First-principles data

rhombohedral SnZn6S7 in R3m / WC (remark: doubtful: it includes the strain energy of another functional's geometry) / energy of formation -0.7 eV/atom
trigonal In2Ga4P3Sb3 in P3m1 / r²SCAN / volume 26 Å³/atom
cubic NiRhAl2 in Fm-3m / RPA@PBEsol (remark: doubtful: it includes the strain energy of another functional's geometry) / energy of formation -0.8 eV/atom
MgHgCdS3 in P3m1 / mBJ / mean electron mass 0.24 m_e
orthorhombic Pb2CdSnTe4 in Cmme / PET-OMat-S (machine-learned potential) / shear modulus (Hill average) 18.68 GPa / Young's modulus (Hill average) 48.41 GPa / highest zone-centre vibration of the computed cell 116.0 cm⁻¹ / energy relative to the I4/mmm order -9.697 meV/atom / Poisson's ratio (Hill average) 0.296 / longitudinal speed of sound in a polycrystal 2.984 km/s
KAlTe2 in P42/m, +1.5% biaxial strain in the (001) plane / evGW0@PBEsol / calculated smallest direct gap 4.102 eV
Ti2Nb3CrN6 in P3m1 / MACE-MPA-0 (machine-learned potential) / lowest optical phonon at the zone centre (negative if imaginary) 75.37 cm⁻¹
hexagonal Y3CoGaS7 in P6_3, ↑↓↑↓ spin stacking of (0001) planes / r²SCAN / lattice constant a 9.532 Å / lattice constant c 6.158 Å / density 4.248 g/cm³ / mean distance to the nearest neighbour 2.412 Å; vs experiment: Y3CoGaS7 (P63): a = 9.547 Å (powder XRD)